First-principles data

At the DFT-r2SCAN level, Tl₂Ag₂SeS [No. 46] shows a ρ_calc of 8.173 g cm⁻³, a mean NN distance of 2.863 angstrom, an a-axis length of 8.527 angstrom, a b lattice parameter of 8.523 angstrom and a unit-cell edge length c of 16.45 angstrom.
At the DFT-r2SCAN level, ZrNiGa [No. 189] shows a ρ_calc of 7.824 g cm⁻³, a mean NN distance of 2.571 angstrom, an a-axis length of 6.849 angstrom, a unit-cell edge length c of 3.442 angstrom and an average distance from the Ni site to the atoms in its nearest-neighbour shell of 2.613 angstrom.
According to DFT-r2SCAN, NbVPt₁₄ [No. 44] has a ρ_calc of 19.46 g cm⁻³, a mean NN distance of 2.755 angstrom, an a-axis length of 5.531 angstrom, a b lattice parameter of 9.236 angstrom, a unit-cell edge length c of 9.604 angstrom and an average distance from the Nb site to its 12 nearest neighbors of 2.789 angstrom.
At the DFT-PBEsol level, TaNi₇ [No. 225] (+3% strain applied along the [110] axis) shows a ρ_calc of 10.88 g cm⁻³, a mean NN distance of 2.504 angstrom, a min. Ni–1NN distance of 2.504 angstrom, a first-shell Ni bond distance (max.) of 2.585 angstrom and a mean ε_trans of -0.947 %.
At the DFT-PBEsol level, Rb₂InH₅ [No. 123] shows a ρ_calc of 3.196 g cm⁻³, a mean NN distance of 2.191 angstrom, an a-axis length of 6.170 angstrom, a unit-cell edge length c of 3.968 angstrom and an average distance from the Rb site to its 10 nearest neighbors of 2.985 angstrom.
According to DFT-r2SCAN, calcium tellurite [No. 14] has a ρ_calc of 4.657 g cm⁻³, a mean NN distance of 1.978 angstrom, an a-axis length of 6.509 angstrom, a b lattice parameter of 6.955 angstrom, a unit-cell edge length c of 8.530 angstrom and a ∠(a, c) of the conventional cell of 127.2 degrees.
At the DFT-PBEsol level, Ag3Cd [Pm-3m] shows a ρ_calc of 10.43 g cm⁻³, a mean NN distance of 2.906 angstrom, an a-axis length of 4.110 angstrom and an average distance from the Cd site to its 12 nearest neighbors of 2.906 angstrom.
At the DFT-PBEsol level, Ga₆In₂N [No. 225] shows a ρ_calc of 6.570 g cm⁻³, a mean NN distance of 2.377 angstrom, an a-axis length of 8.747 angstrom and an average distance from the Ga site to the atoms in its nearest-neighbour shell of 2.172 angstrom.
According to r2SCAN+rVV10, MoPt2Se3Te3 [P3m1] has a ρ_calc of 8.603 g cm⁻³, a mean NN distance of 2.603 angstrom, an a-axis length of 3.780 angstrom, a unit-cell edge length c of 17.25 angstrom and an average distance from the Mo site to its 6 nearest neighbors of 2.690 angstrom.
At the DFT-r2SCAN level, Sr₂Ag₂CoO₂Se₂ [No. 139] shows a ρ_calc of 6.483 g cm⁻³, a mean NN distance of 2.493 angstrom, an a-axis length of 4.083 angstrom, a unit-cell edge length c of 19.66 angstrom and an average distance from the Co site to its 4 nearest neighbors of 2.041 angstrom. In experiments on it, a = 4.102, c = 19.427 Å (298 K, powder neutron diffraction).
At the r2SCAN+rVV10 level, CuSc2AlO5 [P3m1] shows a ρ_calc of 4.216 g cm⁻³, a mean NN distance of 1.998 angstrom, an a-axis length of 3.105 angstrom, a unit-cell edge length c of 12.29 angstrom and an average distance from the Sc site to its 3 nearest neighbors of 1.968 angstrom.
At the r2SCAN+D3(BJ) level, IFCl2 [P-1] shows a ρ_calc of 3.420 g cm⁻³, a mean NN distance of 2.228 angstrom, an a-axis length of 5.519 angstrom, a b lattice parameter of 5.522 angstrom, a unit-cell edge length c of 7.562 angstrom and an average distance from the F site to the atoms in its nearest-neighbour shell of 1.950 angstrom.
According to DFT-PBEsol, Sr₃In₂O₅Se [No. 123] has a ρ_calc of 5.699 g cm⁻³, a mean NN distance of 2.363 angstrom, an a-axis length of 4.150 angstrom, a unit-cell edge length c of 11.02 angstrom and an average distance from the Sr site to the atoms in its nearest-neighbour shell of 2.848 angstrom.
According to DFT-r2SCAN, ScPt3Ge [P4mm] has a ρ_calc of 12.87 g cm⁻³, a mean NN distance of 2.492 angstrom, an a-axis length of 3.925 angstrom, a unit-cell edge length c of 5.886 angstrom and an average distance from the Sc site to its 12 nearest neighbors of 3.073 angstrom.
At the DFT-r2SCAN level, Hf₄NiAs [No. 124] shows a ρ_calc of 12.67 g cm⁻³, a mean NN distance of 2.697 angstrom, an a-axis length of 6.435 angstrom, a unit-cell edge length c of 5.366 angstrom and an average distance from the As site to its 10 nearest neighbors of 2.799 angstrom.
At the DFT-r2SCAN level, Mg₄S₂SeTe [No. 121] shows a ρ_calc of 2.945 g cm⁻³, a mean NN distance of 2.528 angstrom, an a-axis length of 5.941 angstrom, a unit-cell edge length c of 11.76 angstrom and an average distance from the Mg site to its 4 nearest neighbors of 2.568 angstrom.